Computed values

Calculations on BaLaGaO<sub>4</sub> in I4mm, #107 (+1.5% uniaxial strain along [001]) with DFT (PBE) (remark: without LO-TO splitting) yield a highest phonon wavenumber at q = 0 (without LO–TO splitting) of 559 cm⁻¹.

With DFT (PBE), we obtain for ordered Ba<sub>0.5</sub>Sr<sub>0.5</sub>F<sub>2</sub> in P4/mmm, #123 (remark: without LO-TO splitting) a highest phonon wavenumber at q = 0 (without LO–TO splitting) of 325 cm⁻¹.

Calculations on Al<sub>3</sub>Ga<sub>3</sub>WO<sub>12</sub> in R3, #146 with PET-MAD-S 1.6+D3(BJ) (machine-learned potential) (remark: without LO-TO splitting) yield a highest phonon wavenumber at q = 0 (without LO–TO splitting) of 892 cm⁻¹.

As measured, unstrained WS2 (P63/mmc) has a highest zone-centre phonon of 438.3 cm⁻¹ (powder, 300 K, infrared reflectance). Calculations on 2H-tungsten disulphide in P6<sub>3</sub>/mmc, #194 (-1.5% uniaxial strain along [11-20]) with GFN1-xTB (tight binding) (remark: doubtful: it relaxed to a cell whose proportions differ from the given one's by over 8%; without LO-TO splitting) yield a highest phonon wavenumber at q = 0 (without LO–TO splitting) of 453 cm⁻¹.

Calculations on Hf<sub>2</sub>S (dihafnium sulfide) in P6<sub>3</sub>/mmc, #194 with DFT (PBE) (remark: without LO-TO splitting) yield a highest phonon wavenumber at q = 0 (without LO–TO splitting) of 312 cm⁻¹.

Calculations on half-Heusler ZrCoBi (+0.75% uniaxial strain along [110]) with DFT-LDA (remark: without LO-TO splitting) yield a highest phonon wavenumber at q = 0 (without LO–TO splitting) of 232 cm⁻¹.

As measured, unstrained ZnTe (F-43m) has a highest zone-centre phonon of 176.8 cm⁻¹ (inelastic neutron scattering at room temperature). Calculations on ZnTe in F-43m (+3% uniaxial strain along [110]) with DFT (PBE) (remark: without LO-TO splitting) yield a highest phonon wavenumber at q = 0 (without LO–TO splitting) of 168 cm⁻¹.

With MACE-MPA-0 (machine-learned potential), we obtain for AuTlTe<sub>2</sub> in I-4m2, #119 (-0.75% biaxial strain in the (001) plane) (remark: without LO-TO splitting) a highest phonon wavenumber at q = 0 (without LO–TO splitting) of 112 cm⁻¹.

Calculations on AgIn in P-6m2, #187 (+1.5% biaxial strain in the (0001) plane) with DFT (PBEsol) (remark: without LO-TO splitting) yield a highest phonon wavenumber at q = 0 (without LO–TO splitting) of 154 cm⁻¹.

With MACE-MPA-0 (machine-learned potential), we obtain for Ba2BiNbO6 in P4/mmm (remark: without LO-TO splitting) a highest phonon wavenumber at q = 0 (without LO–TO splitting) of 672 cm⁻¹.

Calculations on ordered GaTe<sub>0.5</sub>Se<sub>0.5</sub> in P-6m2, #187 (at 2 GPa) with rVV10 (remark: without LO-TO splitting) yield a highest phonon wavenumber at q = 0 (without LO–TO splitting) of 286 cm⁻¹.

With DFT (PBEsol), we obtain for GeTi<sub>3</sub>O<sub>8</sub> in P312, #149 (remark: without LO-TO splitting) a highest phonon wavenumber at q = 0 (without LO–TO splitting) of 1015 cm⁻¹.

Calculations on Cd3MgSe3Te in P3m1 with r2SCAN meta-GGA (remark: without LO-TO splitting) yield a highest phonon wavenumber at q = 0 (without LO–TO splitting) of 305 cm⁻¹.

Calculations on GeSi<sub>5</sub> in P2/m, #10 with DFT-LDA (remark: without LO-TO splitting) yield a highest phonon wavenumber at q = 0 (without LO–TO splitting) of 513 cm⁻¹.

Calculations on Sr<sub>2</sub>PbSnO<sub>6</sub> in P4/mmm, #123 with MACE-MPA-0 (machine-learned potential) (remark: without LO-TO splitting) yield a highest phonon wavenumber at q = 0 (without LO–TO splitting) of 678 cm⁻¹.

With DFT-LDA, we obtain for Bi2Cd in I4/mmm (remark: without LO-TO splitting) a highest phonon wavenumber at q = 0 (without LO–TO splitting) of 108 cm⁻¹.

With MACE-MPA-0 (machine-learned potential), we obtain for RuPdSi<sub>2</sub> in Pmn2<sub>1</sub>, #31 (remark: without LO-TO splitting) a highest phonon wavenumber at q = 0 (without LO–TO splitting) of 371 cm⁻¹.

With DFT (PBE), we obtain for CdZnSeTe in R3m, #160 (-2.4% biaxial strain in the (10-10) plane) (remark: without LO-TO splitting) a highest phonon wavenumber at q = 0 (without LO–TO splitting) of 193 cm⁻¹.

With PBE+D3(BJ), we obtain for SnSSe in P6<sub>3</sub>mc, #186 (+0.8% biaxial strain in the (0001) plane) (remark: without LO-TO splitting) a highest phonon wavenumber at q = 0 (without LO–TO splitting) of 310 cm⁻¹.

Calculations on AgCu<sub>2</sub>In in P3m1, #156 with PET-MAD-S 1.6 (machine-learned potential) (remark: without LO-TO splitting) yield a highest phonon wavenumber at q = 0 (without LO–TO splitting) of 184 cm⁻¹.

In experiments on unstrained BaCd2P2 (P-3m1), the highest zone-centre phonon is 262 cm⁻¹ (powder, Raman). With DFT (PBE), we obtain for BaCd<sub>2</sub>P<sub>2</sub> in P-3m1, #164 (+1.6% biaxial strain in the (0001) plane) (remark: without LO-TO splitting) a highest phonon wavenumber at q = 0 (without LO–TO splitting) of 241 cm⁻¹.

Calculations on TlGaSSe in P-6m2, #187 with PET-OMat-S+D3(BJ) (machine-learned potential) (remark: without LO-TO splitting) yield a highest phonon wavenumber at q = 0 (without LO–TO splitting) of 307 cm⁻¹.

Calculations on HfNbTi<sub>2</sub>O<sub>8</sub> in Cm, #8 with SevenNet-l3i5 (machine-learned potential) (remark: without LO-TO splitting) yield a highest phonon wavenumber at q = 0 (without LO–TO splitting) of 778 cm⁻¹.

Calculations on Sr3FeWO7 in I4mm with SevenNet-l3i5 (machine-learned potential) (remark: without LO-TO splitting) yield a highest phonon wavenumber at q = 0 (without LO–TO splitting) of 715 cm⁻¹.